[PBEsol+DMFT] Sr2CuO3 [Immm]: largest instantaneous d-shell moment m_inst = 0.760 μB
[PBEsol+DMFT] orthorhombic Y₂Co₃RuP₄ [No. 21]: largest local d moment surviving at long times in the paramagnet = 0.337 μB, largest instantaneous d-shell moment m_inst = 1.435 μB, mass enhancement factor = 1.458
[r2SCAN+rVV10] TiSiO4 [P2/c] (remark: doubtful): electron effective mass = 1.70 mₑ
[PET-MAD-S 1.6 (machine-learned potential)] orthorhombic MgAg₂SiSe₄ [No. 31]: polycrystalline shear modulus in the Voigt-Reuss-Hill approximation = 13.69 GPa, Hill-averaged Young's modulus = 37.43 GPa, polycrystalline Poisson's ratio ν (Hill average) = 0.367, longitudinal sound velocity vl (polycrystalline) = 3.669 km s⁻¹, isotropic aggregate VS = 1.681 km s⁻¹, Debye temperature (elastic) = 192.8 K
[PBEsol] orthorhombic SrCaAuAl [No. 38], on the lattice of SrCaAuZn: e-ph coupling constant = 0.498, electronic mean free path at room temperature = 4.656 nm
[HSEsol] trigonal CoNi₃Pd₂ [No. 156], on the lattice of CoNi3Cu2: net magnetization = 0.8 μB/atom
[rigid-ion Morse (force field)] cubic monocalcium silicate perovskite [No. 221], +2% uniaxial strain along [001]: volume per atom = 10 Å³/atom [measured: unstrained CaSiO3 (P-1): volume = 13.23 Å³/atom (diffraction)]
[PET-OMAD-S (machine-learned potential)] orthorhombic Ga₃NP₂ [No. 44]: Debye temperature (elastic) = 452.4 K
[HSE03] L12 Fe₃Ga [No. 221]: lowest ω_opt(Γ) (< 0 if imaginary) = 191.2 cm^-1
[r2SCAN] C40 chromium disilicide, -3.6% uniaxial strain along [0001]: lowest ω_opt(Γ) (< 0 if imaginary) = 208.3 cm^-1, κl,avg (300 K) = 28.29 W/mK, basal-plane (⊥ c) lattice thermal conductivity at room temperature = 22.45 W/mK, phonon thermal conductivity along the c-axis at room temperature = 39.97 W/mK, orientation-averaged phonon thermal conductivity at room temperature for isotopically pure material = 29.73 W/mK [measured: unstrained CrSi2 (P6222): thermal conductivity = 6.28 W/(m K), thermal conductivity = 10.5 W/(m K) (single crystal, in the basal plane, 300 K, less the electrons' part), thermal conductivity = 14.5 W/(m K) (single crystal, along c, 300 K, less the electrons' part)]
[r2SCAN+D4+SOC] tetragonal Ga₅PAs₄ [No. 119]: volume per atom = 22 Å³/atom
[SOGGA] orthorhombic sodium phosphanide (NaPH₂) [No. 44]: formation energy = -0.2 eV atom⁻¹
[PBEsol] trigonal MgZn₂O₃ [No. 164]: C33 = 311.7 GPa, C44 = 67.91 GPa, polycrystalline Poisson's ratio ν (Hill average) = 0.304, longitudinal sound velocity vl (polycrystalline) = 6.984 km s⁻¹, isotropic aggregate VS = 3.705 km s⁻¹, Debye temperature (elastic) = 579.8 K
[PET-OMAD-S (machine-learned potential)] MgNb2Ni3 [P4/mmm] (remark: without LO-TO splitting): ω_max(Γ) = 282 cm^-1
[r2SCAN] ScSnTe [P4/nmm]: formation energy = -0.9 eV atom⁻¹
[r2SCAN+rVV10] ZnHgWO4 [Cc]: electron effective mass = 0.68 mₑ